Task: estimate the r²SCAN result for C15 PuPt2.
Answer: volume per atom 19.0 Å3/atom
In the lab, PuPt2 (Fd-3m) shows a volume of 18.53 Å³/atom (diffraction).

Q: What does GGA-PBEsol give for Al2SSe2 (Cc) (-1% uniaxial strain along [001])?
A: The volume per atom is 23.5 Å3/atom.

Q: What does GGA-PBEsol give for Ce2Cu2Cd (Immm)?
A: The volume per atom is 20.6 Å3/atom.

Task: estimate the PET-OMat-S (machine-learned potential) result for UAsSe (P4/nmm).
Answer: volume per atom 22.0 Å3/atom
In the lab, UAsSe (P4/nmm) shows a volume of 22.11 Å³/atom (diffraction).

Task: estimate the SevenNet-0+D3(BJ) (machine-learned potential) result for PNO2F6 (C2/m) (at 2 GPa).
Answer: volume per atom 11.1 Å3/atom

Task: estimate the r²SCAN result for hexagonal TiO2 (titanium dioxide) (P63/mmc, #194).
Answer: volume per atom 24.3 Å3/atom
In the lab, TiO2 (P42/mnm) shows a volume of 10.39 Å³/atom (diffraction).

Q: What does MACE-MPA-0 (machine-learned potential) give for monoclinic Ni2Ru (P2/m, #10)?
A: The volume per atom is 12.0 Å3/atom.

Task: estimate the r²SCAN result for trigonal CaZn2O3 (P3m1, #156).
Answer: volume per atom 13.6 Å3/atom

Q: What does r²SCAN give for cubic K3AsS4 (potassium thioarsenate) (I-43m, #217)?
A: The volume per atom is 28.1 Å3/atom.

Task: estimate the rev-vdW-DF2 result for trigonal ordered TiSSe0.75Te0.25 (P3m1, #156).
Answer: volume per atom 20.9 Å3/atom

Q: What does HISS give for orthorhombic CaTiH5 (Imma, #74)?
A: The volume per atom is 11.6 Å3/atom.

Task: estimate the GGA-PBEsol result for tetragonal Fe3Co4Si (I4/mmm, #139).
Answer: volume per atom 10.8 Å3/atom